Computed values

| Formula | Symmetry | Case | experiment | Method | Remark | Result |
|---|---|---|---|---|---|---|
| Ge<sub>4</sub>NiPd<sub>2</sub>Pt | Pm | under biaxial strain of +1% in the (001) plane, other dimensions fixed | - | PBE | - | calculated energy gap 0.0 eV |
| Bi2FeAlO6 | R-3 | - | - | LDA+U | - | conduction-band effective mass 0.70 m_0 |
| C<sub>2</sub>GeSi | P6<sub>3</sub>mc | in the SnSiC<sub>2</sub> lattice | - | HSE06@PBE | - | calculated energy gap 2.9 eV |
| layered Li<sub>2</sub>MnO<sub>3</sub> | - | ε_[010] = +1.6%, uniaxial | - | PBE+U | doubtful | reciprocal of the direction-averaged inverse hole effective mass 1.996 m_0 |
| hexagonal BN | - | at a pressure of 2 GPa | BN (hexagonal (h-BN), P63/mmc): smallest direct gap = 6.4 eV (film, 300 K, photocurrent spectroscopy) | r2SCAN | - | calculated smallest direct gap 3.909 eV |
| Cl<sub>2</sub>PSbSn<sub>2</sub> | - | 2D sheet | - | HSE06@PBE | doubtful | ionization potential (IP) 5.5 eV |
| Al<sub>3</sub>Co<sub>2</sub>Sm | P6/mmm | biaxial ε<sub>∥</sub> = +1%, (0001) plane | - | WC | - | net spin moment 1.0 Bohr magnetons per atom |
| ClGaMnSe<sub>2</sub> | P2/m | - | - | PBEsol | not the ground state | net spin moment 1.0 Bohr magnetons per atom |
| Al<sub>6</sub>Er<sub>2</sub>NiSi<sub>4</sub> | R-3m | - | - | PBE | - | formation energy per atom -0.4 eV/atom |
| HfSn3S8 | P2/m | - | - | PBE+D3(BJ) | - | mean atomic volume 22 Å³/atom |
| cubic F<sub>6</sub>Rb<sub>2</sub>Si | - | - | - | r2SCAN | - | conduction-band effective mass 0.54 m_0 |
| MgO<sub>2</sub>Zn | C2/m | - | Mg0.5Zn0.5O (alloy): band gap = 4.5 eV (film) | HSE06@PBE | - | calculated energy gap 4.1 eV |
| ZrMo3N4 | C2/m | - | - | PBEsol | - | minimum optical phonon frequency ω<sub>min</sub> at the Γ point (imaginary modes negative) -91.79 cm^-1 |
| Fe2Co3Ni3 | Pmmm | - | - | PET-OMat-S (machine-learned potential) | - | mean atomic volume 11 Å³/atom |
| Sc3GaO6 | R3 | -3% biaxial strain in the (11-20) plane | - | vdW-DF | doubtful | reciprocal of the direction-averaged inverse hole effective mass 1.371 m_0 |
| BiITe | - | 2D sheet | - | PBE+rVV10L | - | minimum optical phonon frequency ω<sub>min</sub> at the Γ point (imaginary modes negative) 61.48 cm^-1 |
| HgSe<sub>4</sub>Sn<sub>3</sub> | R-3m | - | - | MACE-MPA-0 (machine-learned potential) | - | minimum optical phonon frequency ω<sub>min</sub> at the Γ point (imaginary modes negative) 30.64 cm^-1 |
| CdI2-type HfSe<sub>2</sub> | - | - | - | PBE+D3(BJ) | - | formation energy per atom -1.3 eV/atom |
| B2 LaMg | Pm-3m | - | volume = 31.29 Å³/atom (diffraction) | PBEsol | - | mean atomic volume 30 Å³/atom |
| GeSi<sub>9</sub> | I-4m2 | ε_[100] = +0.8%, uniaxial | - | Tersoff (force field) | - | mean atomic volume 20 Å³/atom |
| Pd2InAl3 | Fmm2 | - | - | vdW-DF | - | formation energy per atom -0.4 eV/atom |
| HfN | P63/mmc | - | HfN (Fm-3m): volume = 11.53 Å³/atom (diffraction) | PBEsol | - | mean atomic volume 11 Å³/atom |
| AlCuSe<sub>8</sub>Ti<sub>4</sub> | F-43m | - | - | PET-OMat-S (machine-learned potential) | - | minimum optical phonon frequency ω<sub>min</sub> at the Γ point (imaginary modes negative) 80.88 cm^-1 |
| Cd<sub>2</sub>MgTe<sub>4</sub>Zn | Ama2 | - | - | HSE06@PBE | - | calculated energy gap 1.7 eV |
| Ge<sub>3</sub>S<sub>4</sub>Sn | Cmmm | - | Ge0.75Sn0.25S (Pnma): band gap = 1.4 eV (nanostructure, diffuse reflectance) | PBE0 | - | calculated energy gap 0.0 eV |
| Cr<sub>2</sub>FeS<sub>4</sub> | Fd-3m | ε_[110] = +2.4%, uniaxial | unstrained Cr2FeS4 (Fd-3m): ordered moment = 3.69 μB (for Fe, 4 K, neutron powder diffraction) | r2SCAN | - | DOS near E<sub>F</sub> (about ±0.4 eV) 0.321 states/eV per atom; spin polarisation near the Fermi level 96.80 %; largest local spin magnetic moment μ<sub>spin</sub> 3.084 Bohr magnetons |
| LaLuO3 | P-3m1 | - | - | AM05 | doubtful | conduction-band effective mass 1.14 m_0 |
| CGe<sub>3</sub>Si<sub>2</sub> | I-4m2 | - | - | LDA | - | a-axis lattice constant 3.657 Å; c-axis lattice parameter 15.69 Å; density 4.528 g/cm3; average nearest-neighbor distance 2.215 Å |
| Cd4P2Se | P-6m2 | - | - | PBEsol | - | DOS near E<sub>F</sub> (about ±0.2 eV) 0.062 states/eV per atom |
| SiSn | C2/c | -1% biaxial strain in the (001) plane | - | GFN1-xTB (tight binding) | - | minimum optical phonon frequency ω<sub>min</sub> at the Γ point (imaginary modes negative) 13.80 cm^-1 |
| Ag<sub>6</sub>ErY | R-3m | - | - | PBE | - | DOS near E<sub>F</sub> (about ±0.2 eV) 2.438 states/eV per atom; spin polarisation near the Fermi level -80.83 %; largest local spin magnetic moment μ<sub>spin</sub> 2.441 Bohr magnetons |
| BeZnTe2 | P3m1 | - | - | AM05 | - | conduction-band effective mass 0.34 m_0 |